DFT results

r2SCAN gives Pa2NiIn4Te2 (I4/mmm) a formation energy of -0.48 eV per atom.
r2SCAN gives erbium rhodium boride (I41/acd) a volume of 11.5 Å³/atom. As measured, ErRh4B4 (I41/acd) has a volume of 11.45 Å³/atom (diffraction).
PBE gives a (110) slab of BePt2 (I4/mcm) a surface energy γ of 1.61 J m-2.
r2SCAN predicts that Rb2Cu9S6 (Pm) has a formation energy of -0.48 eV per atom.